According to HSEsol, YCd$_4$O(BO$_3$)$_3$ (space group Cm) has a computed smallest direct band-gap energy E$_g$,dir of 3.93 eV.
At the optB86b-vdW level, rocksalt NaBr shows a TO phonon frequency at Γ of 142 cm-1. In experiments on it, the zone-centre TO phonon is 133.6 cm⁻¹ (300 K).
According to LAK, CsBa$_2$SnS$_4$Cl (space group P2$_1$/c) has a computed smallest direct band-gap energy E$_g$,dir of 3.31 eV.
At the vdW-DF2 level, pyrope garnet Mg$_3$Al$_2$Si$_3$O$_{12}$ (remark: without LO-TO splitting) shows a maximum zone-center phonon frequency (no LO-TO splitting) of 993 cm-1.
According to GGA-PBEsol, FeGe(OH)$_6$ (space group P1) has a shear modulus (isotropic average) of 55.3 GPa, an isotropic Young's modulus of 139 GPa and a polycrystalline Poisson's ratio ν of 0.253.
According to HSEsol, CaI2 (space group P-3m1) has a volume per atom of 41 Å3/atom.
According to r²SCAN, NaCl-type BaS has a volume per atom of 33 Å3/atom. As measured, it has a volume of 32.58 Å³/atom (diffraction).
At the vdW-DF2 level, CdP$_4$ (space group P2$_1$/c) shows a volume per atom of 23 Å3/atom. When it is measured, the volume is 20.67 Å³/atom (diffraction).
According to rVV10, CsYTe3O8 (space group R-3) has a volume per atom of 18 Å3/atom. As measured, it has a volume of 17.48 Å³/atom (298 K, diffraction).
According to r²SCAN, In$_2$Te$_3$ (space group Imm2) (remark: of the electrons alone, at long wavelengths) has a RI of 2.95 and an optical birefringence of 0.0175.
According to CAM-B3LYP, KBaB$_5$O$_9$ (space group P2$_1$/c) (using the r²SCAN-relaxed structure) has a computed bandgap of 9.8 eV.
At the GGA-PBEsol level, YVO4 (space group I41/amd) shows a volume per atom of 13 Å3/atom. In the lab, it shows a volume of 13.28 Å³/atom (diffraction).
According to BLYP, Li$_2$BeF$_4$ (space group R$\bar{3}$) has a cell parameter a of 13.519 angstrom and a lattice parameter c of 9.026 angstrom. Experiment gives Li2BeF4 (R-3) a = 13.19, c = 8.87 Å (H1_3 type).
At the vdW-DF3-opt2, Reuss's bound, as under hydrostatic pressure level, bütschliite K$_2$Ca(CO$_3$)$_2$ shows a K$_0$ of 48 GPa. When K2Ca(CO3)2 (R-3m) is measured, the bulk modulus is 48.8 GPa (single crystal, 298 K, single-crystal synchrotron XRD in helium to 6 GPa).
According to optB88-vdW, hcp Dy has a cell parameter a of 3.569 angstrom and a lattice parameter c of 5.575 angstrom. In experiments on it, a = 3.591, c = 5.65 Å (hcp (α), 297 K).
According to vdW-DF2, C15 ZrFe2 (space group Fd-3m) has a K$_0$ of 134 GPa. Measurements on it find a bulk modulus of 129 GPa (polycrystal, sound velocities).
According to HSEsol, tetragonal scheelite BiVO4 (space group I41/a) has a computed bandgap of 3.3 eV.
At the rev-vdW-DF2 level, fluorite-type LuH$_2$ (space group Fm$\bar{3}$m) shows a volume per atom of 10 Å3/atom. When LuH2 (Fm-3m) is measured, the volume is 10.62 Å³/atom (diffraction).
According to vdW-DF2, Eu$_3$In$_2$P$_4$ (space group Pnnm) has a volume per atom of 28 Å3/atom. Measurements on Eu3In2P4 (Pnnm) find a volume of 25.59 Å³/atom (90 K, diffraction).
At the SCAN level, rocksalt AgBr shows a TO phonon frequency at Γ of 83.3 cm-1. Experiment gives AgBr (Fm-3m) a zone-centre TO phonon of 79.6 cm⁻¹ (table mostly at 300 K).
At the vdW-DF2 level, tetragonal AuBr₃Cs perovskite (space group No. 139) shows a computed smallest direct band-gap energy E$_g$,dir of 0.45 eV. When AuBr3Cs (I4/mmm) is measured, the optical gap is 1.6 eV (distorted perovskite, optical reflectivity).
According to BLYP, mullite-type BiMn$_2$O$_5$ has a cell parameter a of 7.735 angstrom, a b lattice parameter of 8.675 angstrom and a lattice parameter c of 5.834 angstrom. As measured, BiMn2O5 (Pbam) has a = 7.53, b = 8.528, c = 5.754 Å (orthorhombic Pbam, phase P1 (magnetic ground state), 10 K, synchrotron powder XRD, on the paper's own axes).
According to SCAN, TmPt$_2$ (space group Fd$\bar{3}$m) (remark: 4f moments left out) has a net spin moment of 0.0 μB/atom.
At the r2SCANh level, kesterite-type Cu₂ZnGeS₄ shows a ΔE$_f$ of -0.6 eV atom⁻¹.